Relaxed structures from a DFT study of Ni on Ga's site in GaP (F-43m)

They can include metastable forms and reference structures, such as a clean host or a free molecule. Learned potentials proposed many of the starting structures, and made any amorphous part.

A periodic cell (Ga63NiP64, atomic moments summing to 2.2 μB), relaxed in r2SCAN:
128
Lattice="-10.904 0 10.904 0 10.904 10.904 -10.904 10.904 0" pbc="T T T"
Ga -5.451 5.452 0.002
Ga -2.709 0 2.708
Ga -5.452 2.726 2.725
Ga -8.179 5.454 2.726
Ga -2.726 5.454 2.726
Ga -5.454 8.181 2.725
P -4.088 4.088 4.088
P -6.815 6.815 4.089
P -9.542 9.543 4.086
P -12.266 12.266 4.088
Ga -8.179 8.181 5.45
Ga -5.452 0.004 5.452
Ga -8.179 2.726 5.453
Ga -2.726 2.727 5.451
Ga -10.903 5.452 5.453
Ga -5.452 5.454 5.452
Ga -0.002 5.452 5.452
Ga -13.629 8.176 5.453
Ga -2.725 8.181 5.454
Ga -10.903 10.904 5.452
Ga -5.452 10.904 5.452
P -6.816 4.088 6.816
P -9.542 6.816 6.816
P -4.089 6.815 6.816
P -12.268 9.539 6.814
P -6.816 9.541 6.816
P -14.992 12.264 6.816
P -9.538 12.268 6.814
P -12.266 14.992 6.816
Ga -8.196 -0.001 8.196
Ga -10.908 2.701 8.205
Ga -5.453 2.727 8.178
Ga -13.628 5.446 8.18
Ga -8.179 5.454 8.178
Ga -2.726 5.454 8.178
Ga -16.355 8.176 8.179
Ga -10.905 8.178 8.179
Ga -5.451 8.181 8.179
Ga -13.629 10.902 8.179
Ga -8.178 10.905 8.178
Ga -10.902 13.63 8.178
P -9.541 4.087 9.541
P -12.267 6.813 9.541
P -6.816 6.816 9.543
P -14.994 9.539 9.54
P -9.541 9.54 9.542
P -4.087 9.542 9.543
P -17.72 12.266 9.542
P -12.267 12.267 9.541
P -6.814 12.268 9.539
P -14.992 14.992 9.542
P -9.539 14.993 9.539
P -12.266 17.719 9.543
Ga -13.604 2.702 10.901
Ga -8.203 2.704 10.906
Ga -10.904 5.451 10.904
Ga -5.453 5.452 10.902
Ga -19.101 8.198 10.901
Ga -13.629 8.178 10.902
Ga -8.179 8.179 10.906
Ga -2.707 8.198 10.906
Ga -16.357 10.904 10.905
Ga -10.904 10.905 10.904
Ga -5.452 10.904 10.903
Ga -13.63 13.63 10.906
Ga -8.178 13.63 10.903
Ga -10.904 16.356 10.905
Ni -10.902 21.786 10.906
P -20.508 12.206 12.203
P -12.22 20.496 12.219
P -12.267 4.087 12.268
P -14.992 6.816 12.266
P -9.54 6.812 12.268
P -17.721 9.542 12.266
P -12.267 9.54 12.267
P -6.814 9.539 12.268
P -14.995 12.268 12.27
P -9.541 12.267 12.268
P -4.087 12.266 12.266
P -17.727 14.983 12.265
P -12.269 14.993 12.269
P -6.816 14.991 12.267
P -14.987 17.724 12.268
P -9.542 17.72 12.266
Ga -10.901 2.704 13.605
Ga -8.18 5.447 13.629
Ga -10.902 8.179 13.629
Ga -5.453 8.176 13.63
Ga -19.108 10.912 13.604
Ga -13.63 10.905 13.63
Ga -8.179 10.902 13.629
Ga -16.361 13.629 13.632
Ga -10.906 13.63 13.63
Ga -13.631 16.357 13.633
Ga -10.908 19.102 13.611
P -12.265 6.816 14.993
P -14.992 9.541 14.992
P -9.54 9.539 14.994
P -17.728 12.261 14.984
P -12.269 12.268 14.995
P -6.816 12.264 14.993
P -20.448 14.983 14.985
P -14.994 14.99 14.996
P -9.541 14.992 14.993
P -17.72 17.714 14.993
P -12.266 17.724 14.987
P -14.987 20.441 14.988
Ga -8.179 8.176 16.355
Ga -10.905 10.904 16.357
Ga -19.08 13.629 16.351
Ga -13.631 13.628 16.363
Ga -16.356 16.355 16.356
P -12.266 9.542 17.722
P -14.983 12.26 17.73
P -9.542 12.266 17.721
P -17.717 14.99 17.718
P -12.263 14.982 17.729
P -20.445 17.724 17.725
P -14.991 17.714 17.721
P -17.724 20.441 17.725
Ga -10.901 8.198 19.101
Ga -13.603 10.912 19.109
Ga -16.35 13.629 19.081
Ga -19.08 16.357 19.081
P -14.984 14.982 20.449
P -17.725 17.724 20.445
P -12.201 12.202 20.513
P -20.493 20.496 20.493

A periodic cell (Ga26NiP27, charge -1, atomic moments summing to 1.6 μB), relaxed in r2SCAN with forces of up to 0.13 eV/Å left:
54
Lattice="-8.178 0 8.178 0 8.178 8.178 -8.178 8.178 0" pbc="T T T"
Ga -2.723 5.441 2.721
P -4.083 4.07 4.094
P -6.812 6.807 4.09
P -9.539 9.537 4.089
Ga -8.177 8.174 5.449
Ga -5.456 5.44 5.454
Ga -10.892 10.903 5.465
P -6.819 4.061 6.816
P -9.537 6.805 6.819
P -4.089 6.806 6.812
P -12.268 9.536 6.819
P -6.811 9.534 6.817
P -9.534 12.277 6.822
Ni -8.189 0.074 8.17
Ga -8.178 5.433 8.179
Ga -10.907 8.173 8.18
Ga -5.446 8.173 8.18
Ga -13.653 10.866 8.207
Ga -8.176 10.908 8.18
Ga -10.871 13.67 8.202
P -9.54 4.061 9.539
P -12.267 6.808 9.545
P -6.817 6.805 9.54
P -15.019 9.446 9.517
P -9.54 9.535 9.545
P -4.088 9.538 9.544
P -12.269 12.272 9.535
P -6.818 12.281 9.539
P -9.463 15.07 9.474
Ga -13.632 8.197 10.903
Ga -8.177 8.173 10.91
Ga -16.327 10.866 10.882
Ga -10.909 10.911 10.906
Ga -5.46 10.909 10.897
Ga -13.627 13.629 10.909
Ga -8.208 13.666 10.878
Ga -10.875 16.346 10.876
P -9.544 6.806 12.268
P -12.269 9.541 12.268
P -6.813 9.538 12.269
P -15 12.271 12.266
P -9.539 12.27 12.268
P -12.269 15 12.267
Ga -10.905 8.195 13.629
Ga -13.63 10.913 13.626
Ga -8.215 10.869 13.645
Ga -10.911 13.631 13.625
Ga -16.332 13.669 13.662
Ga -13.66 16.346 13.66
P -9.528 9.466 15.006
P -12.268 12.27 14.997
P -15.063 15.07 15.073
Ga -10.889 10.87 16.321
Ga -13.659 13.667 16.329

A periodic cell (Ga26NiP27, charge +1), relaxed in HSE06:
54
Lattice="-8.178 0 8.178 0 8.178 8.178 -8.178 8.178 0" pbc="T T T"
Ga -2.729 0.063 2.72
Ga -2.721 5.407 2.714
Ga -8.177 5.514 2.704
Ga -8.18 10.857 2.718
Ga -5.394 8.142 2.794
P -4.101 4.071 4.086
P -6.811 6.797 4.118
P -9.537 9.533 4.116
Ga -2.796 8.152 5.389
Ga -5.467 0.063 5.454
Ga -2.729 2.749 5.457
Ga -5.472 5.41 5.466
Ga -8.175 8.165 5.473
Ga -5.471 10.918 5.462
P -6.841 4.028 6.826
P -9.543 6.795 6.821
P -4.126 6.804 6.805
P -12.249 9.532 6.827
P -6.831 9.551 6.821
P -9.543 12.285 6.817
Ni -8.187 0.157 8.178
Ga -8.187 5.424 8.175
Ga -13.664 5.517 8.192
Ga -2.706 5.517 8.155
Ga -10.892 8.165 8.188
Ga -5.484 8.169 8.168
Ga -13.652 10.854 8.18
Ga -8.185 10.924 8.18
Ga -2.726 10.859 8.161
P -9.449 15.135 9.449
P -9.533 4.029 9.524
P -6.833 6.795 9.531
P -9.544 9.55 9.534
P -4.119 9.533 9.525
P -12.271 12.273 9.531
P -6.826 12.292 9.538
P -12.245 6.798 9.555
P -14.988 9.323 9.563
Ga -5.468 5.45 10.897
Ga -8.195 8.168 10.881
Ga -10.902 10.921 10.89
Ga -5.471 10.922 10.892
P -9.561 6.803 12.237
P -6.838 9.536 12.244
P -12.274 9.58 12.264
P -15.008 12.273 12.275
P -9.546 12.279 12.255
P -12.278 14.986 12.263
Ga -8.208 10.861 13.633
Ga -10.912 13.629 13.633
Ga -8.204 5.516 13.652
P -9.563 9.343 14.972
P -12.286 12.276 14.999
P -15.095 15.135 15.088

A periodic cell (Ga26NiP27, charge +1), relaxed in HSE06:
54
Lattice="-8.178 0 8.178 0 8.178 8.178 -8.178 8.178 0" pbc="T T T"
Ga -2.733 0.043 2.719
Ga -2.721 5.404 2.714
Ga -8.184 5.511 2.705
Ga -8.181 10.865 2.732
Ga -5.404 8.141 2.782
P -4.097 4.063 4.089
P -6.81 6.796 4.117
P -9.544 9.527 4.112
Ga -2.781 8.155 5.405
Ga -5.469 0.042 5.452
Ga -2.723 2.741 5.462
Ga -5.474 5.404 5.465
Ga -8.177 8.166 5.471
Ga -5.468 10.913 5.459
P -6.841 4.024 6.822
P -9.54 6.792 6.824
P -4.127 6.802 6.8
P -12.253 9.526 6.819
P -6.829 9.549 6.82
P -9.544 12.289 6.819
Ni -8.183 0.169 8.181
Ga -8.188 5.416 8.177
Ga -13.66 5.512 8.184
Ga -2.712 5.516 8.16
Ga -10.894 8.166 8.185
Ga -5.481 8.169 8.17
Ga -13.635 10.865 8.176
Ga -8.185 10.925 8.18
Ga -2.742 10.864 8.155
P -9.54 4.024 9.526
P -6.834 6.793 9.529
P -9.546 9.548 9.534
P -4.119 9.532 9.53
P -12.267 12.275 9.541
P -6.826 12.292 9.538
P -9.473 15.113 9.472
P -12.245 6.796 9.554
P -14.968 9.389 9.578
Ga -5.463 5.46 10.9
Ga -8.194 8.17 10.883
Ga -10.905 10.913 10.895
Ga -5.474 10.918 10.89
P -9.563 6.803 12.237
P -6.833 9.533 12.245
P -12.275 9.559 12.267
P -15.001 12.276 12.277
P -9.553 12.28 12.252
P -12.276 14.99 12.266
Ga -8.199 5.517 13.649
Ga -8.214 10.864 13.62
Ga -10.913 13.637 13.629
P -9.573 9.401 14.965
P -12.287 12.278 14.989
P -15.07 15.111 15.069

A periodic cell (Ga26NiP27, net moment 1 μB), relaxed in HSE06 with forces of up to 0.12 eV/Å left:
54
Lattice="-8.178 0 8.178 0 8.178 8.178 -8.178 8.178 0" pbc="T T T"
Ga -2.728 0.03 2.726
Ga -5.455 2.744 2.725
Ga -8.181 5.464 2.729
P -4.088 4.101 4.089
P -6.808 6.823 4.081
P -9.536 9.548 4.095
Ga -5.452 0.03 5.45
Ga -8.185 2.706 5.481
Ga -2.725 2.743 5.452
Ga -10.9 5.444 5.456
Ga -5.456 5.463 5.451
Ga -8.173 8.178 5.451
P -6.816 4.09 6.814
P -9.541 6.816 6.814
P -4.084 6.822 6.806
P -12.259 9.548 6.819
P -6.813 9.545 6.814
P -9.537 12.278 6.818
Ga -10.876 2.706 8.172
Ga -5.477 2.711 8.178
Ga -13.627 5.464 8.178
Ga -8.178 5.454 8.179
Ga -2.728 5.466 8.174
Ga -10.904 8.178 8.183
Ga -5.45 8.178 8.173
Ga -8.178 10.909 8.179
Ni -8.172 16.282 8.184
P -9.542 4.089 9.541
P -12.273 6.823 9.549
P -6.812 6.817 9.542
P -15.06 9.478 9.472
P -9.541 9.544 9.544
P -4.096 9.55 9.538
P -12.271 12.257 9.539
P -6.818 12.279 9.539
P -9.531 15.018 9.531
Ga -8.175 2.711 10.878
Ga -10.902 5.464 10.902
Ga -13.649 8.21 10.885
Ga -8.182 8.177 10.905
Ga -10.907 10.906 10.91
Ga -13.633 13.624 10.902
P -9.55 6.824 12.275
P -12.264 9.539 12.268
P -6.82 9.549 12.261
P -14.995 12.256 12.263
P -9.536 12.256 12.274
P -12.265 14.986 12.268
Ga -8.179 5.467 13.627
Ga -13.623 10.905 13.626
Ga -10.881 8.212 13.655
P -12.259 12.256 14.998
P -15.001 15.018 15.004
P -9.464 9.471 15.07

A periodic cell (Ga26NiP27, charge -2, net moment 1 μB), relaxed in HSE06 with forces of up to 0.11 eV/Å left:
54
Lattice="-8.178 0 8.178 0 8.178 8.178 -8.178 8.178 0" pbc="T T T"
P -4.094 4.091 4.092
P -6.81 6.813 4.063
P -9.529 9.535 4.072
Ga -8.169 8.17 5.436
Ga -10.897 10.893 5.447
Ga -5.46 5.467 5.46
P -6.807 4.067 6.811
P -9.544 6.814 6.813
P -4.064 6.813 6.813
P -12.28 9.542 6.811
P -6.806 9.538 6.808
P -9.539 12.265 6.809
Ni -8.172 0.052 8.179
Ga -8.168 5.442 8.167
Ga -10.92 8.178 8.178
Ga -5.437 8.17 8.173
Ga -13.655 10.876 8.23
Ga -8.173 10.908 8.175
Ga -10.859 13.658 8.219
P -9.529 4.083 9.535
P -12.279 6.807 9.537
P -6.811 6.81 9.547
P -15.034 9.496 9.499
P -9.539 9.537 9.542
P -4.068 9.534 9.53
P -12.255 12.267 9.531
P -6.809 12.269 9.54
P -9.462 15.042 9.462
Ga -10.897 5.454 10.894
Ga -13.657 8.227 10.864
Ga -8.175 8.179 10.921
Ga -16.302 10.881 10.871
Ga -10.914 10.903 10.917
Ga -5.447 10.892 10.894
Ga -13.615 13.615 10.911
Ga -8.222 13.658 10.862
Ga -10.855 16.307 10.857
P -9.534 6.804 12.275
P -12.261 9.516 12.269
P -6.809 9.544 12.282
P -14.998 12.268 12.269
P -9.528 12.263 12.26
P -12.261 15.001 12.266
Ga -13.61 10.908 13.613
Ga -10.907 13.613 13.618
Ga -10.859 8.223 13.659
Ga -8.229 10.874 13.66
Ga -16.307 13.657 13.666
Ga -13.671 16.306 13.671
P -9.491 9.489 15.04
P -12.264 12.265 15.001
P -15.066 15.042 15.065
Ga -10.864 10.879 16.304
Ga -13.666 13.658 16.305

A periodic cell (Ga26NiP27, charge -3), relaxed in HSE06 with forces of up to 0.10 eV/Å left:
54
Lattice="-8.178 0 8.178 0 8.178 8.178 -8.178 8.178 0" pbc="T T T"
Ni -8.167 8.17 0.011
Ga -5.455 2.75 2.724
P -4.074 4.11 4.101
P -6.815 6.829 4.07
P -9.54 9.553 4.076
Ga -8.172 8.192 5.44
Ga -5.458 5.482 5.465
Ga -10.885 10.915 5.473
P -6.804 4.075 6.819
P -9.535 6.814 6.817
P -4.053 6.82 6.82
P -12.28 9.55 6.818
P -6.798 9.557 6.819
P -9.533 12.313 6.821
Ga -8.17 5.435 8.188
Ga -10.912 8.19 8.184
Ga -5.419 8.185 8.182
Ga -8.175 10.937 8.181
Ga -13.678 10.857 8.258
Ga -10.843 13.697 8.265
P -15.107 9.435 9.424
P -12.286 6.831 9.54
P -12.262 12.269 9.535
P -6.814 12.305 9.542
P -9.438 15.116 9.455
P -9.538 4.073 9.553
P -6.802 6.821 9.553
P -9.536 9.557 9.559
P -4.069 9.556 9.558
Ga -13.69 8.268 10.845
Ga -10.889 5.485 10.896
Ga -8.174 8.184 10.938
Ga -16.275 10.854 10.854
Ga -10.92 10.924 10.942
Ga -13.613 13.611 10.923
Ga -8.25 13.696 10.855
Ga -10.857 16.298 10.868
P -9.536 6.82 12.306
P -12.257 9.511 12.276
P -6.799 9.555 12.287
P -15.002 12.268 12.272
P -9.51 12.266 12.281
P -12.257 14.994 12.275
Ga -13.593 10.923 13.612
Ga -10.907 13.603 13.627
Ga -10.827 8.271 13.708
Ga -8.241 10.848 13.696
Ga -16.267 13.699 13.692
Ga -13.666 16.297 13.676
P -12.254 12.264 15.023
P -9.401 9.429 15.133
P -15.077 15.117 15.096
Ga -10.839 10.848 16.293
Ga -13.678 13.695 16.285

A periodic cell (Ga26NiP27, charge -1), relaxed in HSE06:
54
Lattice="-8.178 0 8.178 0 8.178 8.178 -8.178 8.178 0" pbc="T T T"
Ga -8.171 5.448 2.724
Ga -2.745 5.455 2.713
Ga -10.819 8.172 2.657
P -4.094 4.075 4.092
P -6.798 6.809 4.089
P -9.523 9.545 4.076
Ga -8.172 8.17 5.442
Ga -10.92 10.872 5.448
Ga -5.438 5.462 5.467
Ga -8.186 13.624 5.457
P -6.807 4.085 6.814
P -9.544 6.823 6.82
P -4.051 6.823 6.814
P -12.301 9.538 6.834
P -6.803 9.532 6.809
P -9.548 12.233 6.802
Ni -8.176 0.033 8.181
Ga -8.175 5.449 8.175
Ga -10.927 8.173 8.185
Ga -5.434 8.168 8.174
Ga -13.664 10.897 8.232
Ga -8.176 10.89 8.177
Ga -5.51 13.646 8.167
Ga -10.846 13.65 8.185
P -9.371 15.006 9.444
P -9.543 4.093 9.54
P -12.304 6.816 9.541
P -6.818 6.82 9.543
P -15.053 9.493 9.521
P -9.549 9.535 9.545
P -4.054 9.533 9.519
P -12.248 12.289 9.538
P -6.809 12.235 9.557
Ga -13.661 8.23 10.892
Ga -8.184 8.176 10.917
Ga -16.32 10.911 10.883
Ga -10.911 10.912 10.915
Ga -5.435 10.871 10.903
Ga -13.611 13.648 10.907
P -9.553 6.803 12.263
P -12.267 9.542 12.271
P -6.829 9.549 12.283
P -14.984 12.287 12.261
P -9.546 12.282 12.272
P -12.264 15.035 12.269
Ga -10.865 8.228 13.639
Ga -13.623 10.916 13.622
Ga -10.917 13.645 13.626
Ga -5.537 8.173 13.699
Ga -8.219 10.905 13.654
P -9.483 9.491 15.022
P -12.279 12.289 14.998
P -15.162 15.004 15.092
Ga -10.866 10.898 16.304

A periodic cell (Ga26NiP27, charge -1, net moment 2 μB), relaxed in HSE06:
54
Lattice="-8.178 0 8.178 0 8.178 8.178 -8.178 8.178 0" pbc="T T T"
P -4.083 4.086 4.09
P -6.808 6.806 4.09
P -9.535 9.543 4.09
Ga -8.173 8.174 5.448
Ga -5.46 5.439 5.463
Ga -10.897 10.905 5.461
P -6.818 4.059 6.818
P -9.534 6.803 6.816
P -4.088 6.808 6.812
P -12.266 9.538 6.823
P -6.818 9.545 6.818
P -9.537 12.282 6.815
Ni -8.191 0.089 8.167
Ga -8.178 5.428 8.18
Ga -10.901 8.172 8.183
Ga -5.449 8.175 8.175
Ga -13.646 10.873 8.213
Ga -8.176 10.921 8.181
Ga -10.873 13.665 8.203
P -9.538 4.056 9.54
P -12.264 6.809 9.548
P -6.816 6.805 9.539
P -14.992 9.476 9.544
P -9.535 9.544 9.543
P -4.086 9.541 9.538
P -12.263 12.274 9.532
P -6.812 12.282 9.545
P -9.474 15.05 9.486
Ga -10.89 5.442 10.895
Ga -13.626 8.191 10.909
Ga -8.18 8.173 10.909
Ga -16.318 10.875 10.89
Ga -10.909 10.912 10.906
Ga -5.455 10.905 10.901
Ga -13.625 13.625 10.911
Ga -8.203 13.662 10.881
Ga -10.871 16.343 10.875
P -9.545 6.81 12.272
P -12.268 9.54 12.264
P -6.818 9.541 12.271
P -14.997 12.27 12.275
P -9.537 12.275 12.259
P -12.267 15.009 12.266
Ga -10.913 8.193 13.622
Ga -13.624 10.91 13.628
Ga -8.216 10.884 13.636
Ga -10.911 13.626 13.623
Ga -16.328 13.666 13.657
Ga -13.659 16.341 13.662
P -9.557 9.504 14.973
P -12.275 12.277 15.001
P -15.049 15.05 15.061
Ga -10.896 10.882 16.318
Ga -13.655 13.665 16.333

A periodic cell (Ga26NiP27, charge +1, net moment 2 μB), relaxed in HSE06 with forces of up to 0.15 eV/Å left:
54
Lattice="-8.178 0 8.178 0 8.178 8.178 -8.178 8.178 0" pbc="T T T"
Ga -2.723 0.047 2.723
Ga -5.454 2.741 2.725
Ga -8.172 5.465 2.728
P -4.089 4.086 4.088
P -6.81 6.819 4.084
P -9.53 9.544 4.092
Ga -5.449 5.467 5.446
Ga -5.456 0.047 5.454
Ga -8.184 2.72 5.48
Ga -2.726 2.741 5.451
Ga -10.898 5.456 5.459
Ga -8.172 8.18 5.453
P -6.814 4.091 6.811
P -9.538 6.815 6.817
P -4.087 6.819 6.808
P -12.263 9.543 6.825
P -6.812 9.54 6.813
P -9.537 12.262 6.817
Ga -10.876 2.72 8.175
Ga -5.476 2.726 8.175
Ga -13.629 5.466 8.188
Ga -8.178 5.458 8.179
Ga -2.726 5.468 8.163
Ga -10.902 8.179 8.183
Ga -5.453 8.18 8.173
Ga -8.178 10.902 8.179
Ni -8.17 16.289 8.185
P -9.544 4.09 9.543
P -12.27 6.819 9.547
P -6.815 6.815 9.54
P -15.063 9.463 9.47
P -9.544 9.539 9.545
P -4.091 9.544 9.532
P -12.271 12.258 9.542
P -6.818 12.265 9.539
P -9.519 15.013 9.518
Ga -8.177 2.725 10.88
Ga -10.909 5.468 10.908
Ga -5.457 5.457 10.899
Ga -13.646 8.208 10.888
Ga -8.183 8.179 10.903
Ga -10.906 10.909 10.909
P -9.548 6.82 12.271
P -12.264 9.538 12.268
P -6.825 9.544 12.264
P -14.991 12.257 12.264
P -9.54 12.258 12.275
P -12.266 14.982 12.268
Ga -8.189 5.468 13.628
Ga -13.624 10.908 13.628
Ga -10.883 8.209 13.652
P -12.259 12.257 14.994
P -15.014 15.012 15.016
P -9.461 9.453 15.073

A periodic cell (Ga26NiP27, net moment 1 μB), relaxed in HSE06:
54
Lattice="-8.178 0 8.178 0 8.178 8.178 -8.178 8.178 0" pbc="T T T"
Ga -2.691 0.021 2.692
Ga -2.717 5.434 2.72
Ga -8.178 5.481 2.703
P -4.084 4.065 4.088
P -6.806 6.803 4.099
P -9.526 9.538 4.084
Ga -5.487 0.021 5.486
Ga -5.457 5.43 5.457
Ga -10.904 5.464 5.454
Ga -8.17 8.176 5.452
Ga -10.902 10.894 5.455
P -6.821 4.058 6.822
P -9.53 6.811 6.822
P -4.096 6.802 6.807
P -12.272 9.535 6.832
P -6.811 9.54 6.816
P -9.541 12.257 6.813
Ni -8.182 0.111 8.174
Ga -8.18 5.433 8.182
Ga -13.654 5.485 8.18
Ga -2.696 5.486 8.177
Ga -10.902 8.171 8.184
Ga -5.447 8.176 8.172
Ga -13.642 10.892 8.216
Ga -8.179 10.903 8.181
P -9.537 4.051 9.538
P -6.819 6.812 9.53
P -9.544 9.537 9.546
P -4.082 9.541 9.53
P -12.257 12.285 9.54
P -6.811 12.258 9.543
P -9.46 15.034 9.469
P -12.259 6.807 9.553
P -14.984 9.466 9.552
Ga -5.453 5.464 10.903
Ga -13.617 8.185 10.921
Ga -8.183 8.171 10.903
Ga -16.314 10.892 10.895
Ga -10.905 10.916 10.906
Ga -5.455 10.897 10.905
P -9.551 6.808 12.262
P -12.264 9.542 12.265
P -6.83 9.537 12.272
P -14.992 12.283 12.281
P -9.54 12.286 12.257
P -12.266 15 12.267
Ga -10.92 8.188 13.617
Ga -13.626 10.911 13.628
Ga -8.217 10.897 13.636
Ga -8.178 5.487 13.656
P -9.553 9.483 14.973
P -12.28 12.285 14.994
P -15.066 15.035 15.072
Ga -10.897 10.893 16.314

A periodic cell (Ga26NiP27, charge +1), relaxed in DD-RSH-CAM:
54
Lattice="-8.178 0 8.178 0 8.178 8.178 -8.178 8.178 0" pbc="T T T"
Ga -2.73 0.048 2.717
Ga -2.71 5.413 2.725
Ga -5.408 8.153 2.766
P -4.099 4.062 4.088
P -6.823 6.791 4.097
P -9.536 9.534 4.106
Ga -2.784 8.156 5.415
Ga -5.469 0.046 5.457
Ga -2.724 2.74 5.461
Ga -5.486 5.412 5.455
Ga -10.911 5.467 5.451
Ga -8.174 8.173 5.458
Ga -5.454 10.917 5.462
P -6.848 4.024 6.81
P -9.534 6.796 6.822
P -4.133 6.792 6.799
P -12.259 9.528 6.829
P -6.829 9.548 6.817
P -9.548 12.282 6.817
Ni -8.184 0.153 8.179
Ga -8.187 5.418 8.176
Ga -13.642 5.5 8.178
Ga -2.728 5.501 8.17
Ga -10.894 8.168 8.185
Ga -5.482 8.171 8.168
Ga -13.655 10.87 8.193
Ga -8.186 10.928 8.179
Ga -2.721 10.873 8.156
P -9.527 4.026 9.543
P -6.839 6.795 9.531
P -9.546 9.546 9.535
P -4.114 9.53 9.522
P -12.287 12.265 9.53
P -6.823 12.287 9.536
P -9.527 15.07 9.486
P -12.241 6.79 9.557
P -14.965 9.421 9.588
Ga -5.464 5.467 10.902
Ga -8.198 8.176 10.893
Ga -16.311 10.875 10.91
Ga -10.918 10.917 10.89
Ga -5.475 10.917 10.891
Ga -8.21 13.687 10.866
P -9.561 12.281 12.242
P -9.549 6.796 12.255
P -12.274 9.55 12.267
P -6.839 9.537 12.25
P -14.994 12.279 12.289
P -12.276 14.995 12.266
Ga -8.248 10.876 13.62
Ga -8.168 5.513 13.665
P -9.587 9.431 14.948
P -12.265 12.266 15.001
P -15.025 15.069 15.049

A periodic cell (Ga26NiP27, charge +1, net moment 2 μB), relaxed in DD-RSH-CAM:
54
Lattice="-8.178 0 8.178 0 8.178 8.178 -8.178 8.178 0" pbc="T T T"
Ga -2.713 0.01 2.703
Ga -2.726 5.442 2.719
P -4.098 4.069 4.088
P -6.818 6.794 4.09
P -9.542 9.529 4.086
Ga -10.915 5.465 5.449
Ga -8.181 8.179 5.447
Ga -2.752 8.186 5.435
Ga -5.483 0.01 5.473
Ga -2.732 2.728 5.453
Ga -5.469 5.442 5.458
P -6.829 4.054 6.82
P -9.546 6.803 6.817
P -4.1 6.794 6.809
P -12.277 9.528 6.822
P -6.823 9.53 6.812
P -9.55 12.257 6.813
Ni -8.194 0.115 8.169
Ga -8.187 5.445 8.177
Ga -2.718 5.478 8.189
Ga -10.916 8.179 8.182
Ga -5.458 8.179 8.171
Ga -13.644 10.899 8.21
Ga -8.187 10.913 8.177
P -9.543 4.054 9.536
P -12.273 6.794 9.546
P -6.827 6.804 9.537
P -9.551 9.53 9.541
P -4.097 9.528 9.533
P -12.272 12.265 9.538
P -6.824 12.257 9.541
P -9.52 14.996 9.513
P -14.967 9.508 9.575
Ga -5.458 5.466 10.905
Ga -13.624 8.187 10.917
Ga -8.193 8.18 10.906
Ga -16.329 10.9 10.899
Ga -10.915 10.916 10.905
Ga -5.465 10.905 10.9
Ga -8.2 13.655 10.887
P -9.554 6.794 12.266
P -12.276 9.533 12.266
P -6.832 9.529 12.268
P -15.002 12.266 12.271
P -9.55 12.268 12.26
P -12.275 14.996 12.266
Ga -8.172 5.478 13.647
Ga -13.636 10.916 13.628
Ga -8.22 10.905 13.628
P -9.595 9.526 14.945
P -12.281 12.267 14.994
P -15.026 14.995 15.024
Ga -10.912 10.903 16.324
Ga -13.653 13.654 16.345

A periodic cell (Ga26NiP27, net moment 3 μB), relaxed in DD-RSH-CAM:
54
Lattice="-8.178 0 8.178 0 8.178 8.178 -8.178 8.178 0" pbc="T T T"
Ga -2.735 0.034 2.735
Ga -5.456 2.749 2.723
Ga -8.194 5.46 2.74
P -4.089 4.101 4.089
P -6.815 6.822 4.085
P -9.537 9.552 4.091
Ga -5.442 0.034 5.443
Ga -8.177 8.185 5.45
Ga -2.723 2.749 5.454
Ga -10.897 5.454 5.459
Ga -5.457 5.468 5.455
P -6.815 4.085 6.815
P -9.537 6.82 6.819
P -4.086 6.822 6.814
P -6.816 9.547 6.816
P -12.263 9.552 6.819
P -9.538 12.283 6.818
Ga -13.615 5.459 8.165
Ga -8.178 5.452 8.178
Ga -2.74 5.461 8.191
Ga -10.905 8.185 8.179
Ga -5.45 8.185 8.177
Ga -13.658 10.892 8.198
Ga -8.178 10.918 8.178
Ni -8.175 16.252 8.18
P -9.54 4.085 9.541
P -12.269 6.822 9.542
P -6.817 6.819 9.539
P -15.033 9.502 9.5
P -9.539 9.547 9.541
P -4.092 9.552 9.538
P -12.279 12.251 9.54
P -6.818 12.284 9.538
P -9.589 14.966 9.589
Ga -10.9 5.468 10.9
Ga -5.457 5.455 10.898
Ga -13.65 8.217 10.883
Ga -8.179 8.184 10.906
Ga -16.334 10.892 10.875
Ga -10.909 10.908 10.912
P -9.541 6.822 12.271
P -12.265 9.528 12.269
P -6.818 9.552 12.265
P -14.994 12.252 12.255
P -9.537 12.252 12.282
P -12.266 14.984 12.268
Ga -8.163 5.461 13.616
Ga -13.622 10.907 13.624
Ga -10.881 8.217 13.653
Ga -8.199 10.889 13.661
P -14.943 14.966 14.945
P -9.497 9.5 15.037
P -12.251 12.251 14.997
Ga -10.874 10.889 16.336

A periodic cell (Ga26NiP27, charge -2, net moment 1 μB), relaxed in DD-RSH-CAM with forces of up to 0.13 eV/Å left:
54
Lattice="-8.178 0 8.178 0 8.178 8.178 -8.178 8.178 0" pbc="T T T"
P -4.094 4.093 4.092
P -6.811 6.815 4.065
P -9.531 9.536 4.074
Ga -8.17 8.171 5.438
Ga -10.893 10.899 5.449
Ga -5.462 5.466 5.46
P -6.808 4.065 6.811
P -9.545 6.813 6.813
P -4.068 6.814 6.813
P -12.276 9.545 6.808
P -6.806 9.54 6.807
P -9.535 12.271 6.813
Ni -8.173 0.063 8.181
Ga -8.167 5.442 8.167
Ga -10.918 8.18 8.177
Ga -5.44 8.17 8.174
Ga -13.652 10.876 8.228
Ga -8.173 10.908 8.175
Ga -10.865 13.657 8.22
P -9.528 4.083 9.534
P -12.275 6.808 9.536
P -6.812 6.808 9.549
P -15.021 9.507 9.51
P -9.54 9.538 9.542
P -4.072 9.536 9.532
P -12.255 12.263 9.528
P -6.813 12.275 9.536
P -9.487 15.032 9.486
Ga -10.896 5.453 10.894
Ga -13.653 8.223 10.866
Ga -8.174 8.18 10.919
Ga -16.303 10.881 10.872
Ga -10.914 10.9 10.917
Ga -5.451 10.898 10.891
Ga -13.616 13.611 10.91
Ga -8.224 13.657 10.866
Ga -10.865 16.306 10.866
P -9.533 6.805 12.273
P -12.26 9.511 12.269
P -6.806 9.546 12.279
P -15.001 12.265 12.269
P -9.525 12.259 12.26
P -12.261 14.997 12.267
Ga -13.61 10.906 13.612
Ga -10.906 13.609 13.619
Ga -10.861 8.218 13.657
Ga -8.227 10.873 13.659
Ga -16.305 13.657 13.662
Ga -13.661 16.306 13.662
P -9.502 9.498 15.029
P -12.263 12.262 15.003
P -15.042 15.033 15.041
Ga -10.866 10.879 16.305
Ga -13.661 13.657 16.303
